DFT results

Ba2SrSi6 (P-3m1) / PBEsol with the coupling to phonons / Sommerfeld constant γ: 9.00 mJ/(mol K²)
Sc2Mo3Si3 (I4/m) / r²SCAN+rVV10 / atomic volume: 16 Å³/atom
RbSb3Se5 (Pnma) / r²SCAN+rVV10 / atomic volume: 31 Å³/atom; vs experiment: RbSb3Se5 (P21/c): volume = 29.61 Å³/atom (diffraction)
NaAgAu2 (P4/mmm) / DFT-r2SCAN / enthalpy of formation: -0.2 eV atom⁻¹
Mg3As2 (I-42d) / r²SCAN+rVV10 / atomic volume: 24 Å³/atom; vs experiment: Mg3As2 (Pn-3m): volume = 22.70 Å³/atom (diffraction)
Ag2CdGeS4 (Pna21) / r²SCAN+rVV10, at 0 K, by one route / spontaneous polarization: 59.4 μC cm⁻²
Rb2Sb4O7 (P-1) / DFT-r2SCAN / enthalpy of formation: -1.4 eV atom⁻¹
Lu3Ge2F17 (P-1) / DFT-r2SCAN / atomic volume: 14 Å³/atom
In5S2Cl (I4/mcm) / r²SCAN+rVV10 / mass per unit volume: 5.47 g/cm³ / cohesive energy (E_coh): 3.01 eV atom⁻¹ / Fermi-level density of states: 0.05 per eV per atom
ScRh6Ir (Fm-3m) / DFT-PBEsol / mass per unit volume: 12.72 g/cm³ / Fermi-level density of states: 0.81 per eV per atom
ZrV2O7 (R-3) / DFT-r2SCAN / static k value: 14; vs experiment: ZrV2O7 (Pa-3): static permittivity = 15.8 (298 K, above 10 MHz, ceramic with some porosity)
HfVSi (P4/nmm) / anisotropic Eliashberg theory in PBEsol / superconducting critical temperature T_c (anisotropic Migdal–Eliashberg): 0.0 K
LaRu2Ga2 (P4/mmm) / DFT-r2SCAN / atomic volume: 19 Å³/atom
Sr2BiSbO6 (R-3) / DFT-HSE06 / net spin moment: 0.0 μ_B/atom
Cd3(BO3)As (R3c) / DFT-HSE06 / theoretical energy gap: 1.6 eV
TcRu2RhB6 (P-6m2) / DFT-r2SCAN / atomic volume: 9 Å³/atom